orthorhombic Ba$_3$Sr$_3$Zn$_2$CdGe$_3$ (No. 44) was studied in r2SCAN50+SOC, where its average volume per atom equals 31.8 Å^3/atom.

tetragonal PbSnZnSe$_3$ (No. 107) (pressurized to 2 GPa) was studied in DFT (PBEsol), where its average volume per atom equals 24.1 Å^3/atom.

Within DFT-LDA, orthorhombic Zr$_2$NbB$_4$ (No. 71) is found to have an average volume per atom of 11.0 Å^3/atom.

Within DFT (PBEsol), tetragonal Ba$_2$ZrTiO$_6$ (No. 123) is found to have an average volume per atom of 13.6 Å^3/atom.

ScCl3 (C2/m) (at 2 GPa) was studied in MACE-MPA-0+D3(BJ) (machine-learned potential), where its average volume per atom equals 23.2 Å^3/atom. As measured, ScCl3 (R-3) at ambient pressure has a volume of 26.11 Å³/atom (293 K, diffraction).

Within DFT (r2SCAN), monoclinic Ca$_2$V$_3$O$_8$ (No. 12) (biaxial ε$_∥$ = -0.75%, (001) plane) is found to have an average volume per atom of 11.7 Å^3/atom.

tetragonal Sr$_2$CoPd$_3$Zn$_4$ (No. 115) was studied in DFT (PBEsol), where its average volume per atom equals 18.7 Å^3/atom.

γ-copper(I) bromide was studied in r2SCAN+rVV10, where its average volume per atom equals 22.3 Å^3/atom. When it is measured, the volume is 23.03 Å³/atom (diffraction).